We ran DFT (PBEsol) on W2Mo2CrN5 [P3m1, #156] and found that its atomic volume is 10 Å3/atom. We ran DFT (PBE) on DyTiFe11C [Imm2] and found that its atomic volume is 12 Å3/atom. We ran BEEF-vdW on Sc4Ag2InAl [R-3m, #166] and found that its atomic volume is 21 Å3/atom. When Ba2NiCuAs2 [P-6m2, #187] is calculated with r2SCAN meta-GGA, the atomic volume is 25 Å3/atom. When CaCoNi2Ga4 [R-3m, #166] ((10-10)-plane biaxial strain: -1.5%) is calculated with MACE-MPA-0 (machine-learned potential), the atomic volume is 16 Å3/atom. We ran DFT (PBEsol) on BaSr2Ca3 [P4/mmm] (+1% biaxial strain in the (100) plane) and found that its atomic volume is 47 Å3/atom. When CaLu2O4 [Fd-3m, #227] is calculated with r2SCAN-L, the atomic volume is 15 Å3/atom. Measurements on CaLu2O4 (Pnma) find a volume of 13.29 Å³/atom (diffraction). We ran r2SCAN meta-GGA on TiPdAu [I4mm, #107] and found that its atomic volume is 16 Å3/atom.